Q: What does PET-MAD-S 1.6 (machine-learned potential) give for Al3GaP4 [Cm]?
A: The formation energy is -0.68 eV/atom.

Task: estimate the PBE result for BaSrV2S6 [P-6m2].
Answer: formation energy -1.31 eV/atom

Task: estimate the PBE+D3(BJ) result for AlBiO3 [R3m].
Answer: formation energy -2.19 eV/atom

Task: estimate the PET-OMat-S (machine-learned potential) result for GePd2Ru2Si3 [Pm].
Answer: formation energy -0.51 eV/atom

Q: What does PBE give for As4Ga3In [P-4m2] (remark: doubtful: it includes the strain energy of another functional's geometry)?
A: The formation energy is -0.29 eV/atom.

Q: What does r2SCAN give for Sr2Ti2Bi2OF2 [I4/mmm]?
A: The formation energy is -2.36 eV/atom.

Q: What does PBEsol give for AuC2KN2 [R-3]?
A: The formation energy is -0.04 eV/atom.

Q: What does r2SCAN give for InLa2 [P63/mmc]?
A: The formation energy is -0.49 eV/atom.

Task: estimate the PET-OMat-S (machine-learned potential) result for Al3Cu2Ir [P4/mmm].
Answer: formation energy -0.44 eV/atom

Q: What does PBEsol give for BiNbO4 [Cmmm]?
A: The formation energy is -2.07 eV/atom.

Q: What does TPSS give for GaInPSb [R3m] (remark: doubtful: it includes the strain energy of another functional's geometry)?
A: The formation energy is -0.17 eV/atom.

In experiments on BaSi2 (Pnma), the formation enthalpy is -140 kJ/mol (powder, Knudsen effusion vapour pressures).
Q: What does LDA give for BaSi2 [P6/mmm]?
A: The formation energy is -0.41 eV/atom.